Computed values

DFT-LDA run on Co3NiSi2 (P21/m) finished: closest atom–atom distance = 2.250 angstrom
GGA-PBEsol run on NiPt₂ (P3̄m1, no. 164) finished: volume = 13.7 A^3/atom
HSE run on AlGa₄PAs₄ (P1, no. 1), neutral arsenic-site vacancy (VAs) (site 3 of 4), periodic cell with 30 atoms finished: computed largest gap near E_F = 0.591 eV, total spin moment per cell = 1 μ_B, largest atomic spin magnetic moment = 0.140 μ_B
HSE run on marcasite FeS₂ (Pnnm, no. 58) finished: computed largest gap near E_F = 2.391 eV, computed ε(lowest unoccupied) − ε(highest occupied) = 2.391 eV
PET-OMAD-S (machine-learned potential) run on KCsGe₂I₆ (R3m, no. 160) (remark: doubtful: the cell and its end members may not have kept one structure) finished: mixing enthalpy with respect to R3m CsGeI₃ and R3m KGeI₃ = 0.380 meV per atom
PET-OMat-S (machine-learned potential) run on GaInPt(110) slab (F4̄3m, no. 216), film 4.4 angstroms in thickness finished: surface energy per unit area = 0.69 J/m^2
LAK run on Li4NH (I41/a), (001) surface, 9.8 Å film finished: VBM depth below vacuum = 2.47 eV
GGA-PBEsol run on Cu3Au-type Pt₃V finished: cell parameter a = 3.868 angstrom, crystal density = 18.25 g/cm3, nearest-neighbor distance averaged over all atoms = 2.735 angstrom, closest atom–atom distance = 2.735 angstrom [experiment: a = 3.879 Å (diffraction)]